Calculated properties

Within DFT (r2SCAN), PdB₃ in No. 2 is found to have an energy of formation of -0.1 eV per atom.
Ge₃MoO₆ in No. 2 was studied in r2SCAN+U, where its net moment equals 0.0 μB per atom.
ordered Ba₀.₅Sr₀.₅Ge₂ in No. 164 was studied in DFT (r2SCAN), where its net moment equals 0.0 μB per atom.
Within r2SCAN+U, NaCu₃MnTeO₆ in No. 5 is found to have a density of 5.21 g/cm³ and an energy above competing phases of 14 meV/atom.
BaMg₂P₂ in No. 164 was studied in DFT (r2SCAN), where its bulk modulus equals 55 GPa.
Within DFT-PBEsol, TiVMn3Sn in P3m1 is found to have a net moment of 0.3 μB per atom.
MgBeTe₂ in No. 33 was studied in hybrid DFT (HSE06), where its calculated band gap equals 3.3 eV.
Within r2SCAN+rVV10, a (112̄0)-oriented surface of ordered InSb₀.₅As₀.₅ in No. 156 is found to have a surface energy of 0.5 J/m².
Within r2SCAN+rVV10, SnGeTe2 in Pm is found to have an energy of formation of -0.1 eV per atom.
tetragonal Pt₂MnGa was studied in DFT (r2SCAN), where its volume equals 15 Å³ per atom.
Within DFT (r2SCAN), NaTiHg in Pbcm is found to have a largest atomic moment of 0.82 μB, a magnetisation of 0.00 T, a size of the spin polarisation at Fermi level of 0.00 % and a lead of parallel spins over the best other order of -12 meV per magnetic atom.
Within r2SCAN+rVV10, Ti₂Se₅ in No. 11 is found to have a volume of 22 Å³ per atom.
Ag₂MgO₂ in No. 2 was studied in DFT (r2SCAN), where its energy of formation equals -1.2 eV per atom.
Sr₂MnS₃ in No. 62 was studied in DFT (r2SCAN), where its volume equals 24 Å³ per atom.
Al₂V₂S₅ in No. 166 was studied in r2SCAN+rVV10, where its energy of formation equals -1.2 eV per atom.
Ba₂OSe in No. 129 was studied in hybrid DFT (HSE06), where its calculated band gap equals 3.0 eV.
Na₄SrLa₃Ta₂V₆O₂₄ in No. 1 was studied in DFT (r2SCAN) (remark: the magnetic order is undecided), where its net moment equals 0.0 μB per atom.
AgHf₂BO₆ in No. 14 was studied in DFT (r2SCAN), where its density equals 8.44 g/cm³, its energy above competing phases equals 84 meV/atom and its cohesive energy equals 6.75 eV/atom.
Experiment gives FeF3 (Fd-3m) a volume of 17.20 Å³/atom (diffraction). Within r2SCAN+U, pyr-FeF₃ is found to have a volume of 17 Å³ per atom.
Within DFT (r2SCAN), NdW₂O₇ in No. 63 is found to have a density of 8.21 g/cm³, an energy above competing phases of 105 meV/atom and a states at Fermi level of 0.11 per eV per atom.
Within DFT (r2SCAN), Ag₄RuO₅ in No. 15 is found to have a net moment of 0.0 μB per atom.
A (010)-oriented surface of BaHg₂(AsO₄)₂ in No. 14 was studied in DFT (r2SCAN), where its surface energy equals 0.3 J/m².
GdO2 in C2/m was studied in hybrid DFT (HSE06), where its energy of formation equals -3.0 eV per atom.
BiInWSe5 in P-1 was studied in r2SCAN+rVV10, where its energy of formation equals -0.5 eV per atom.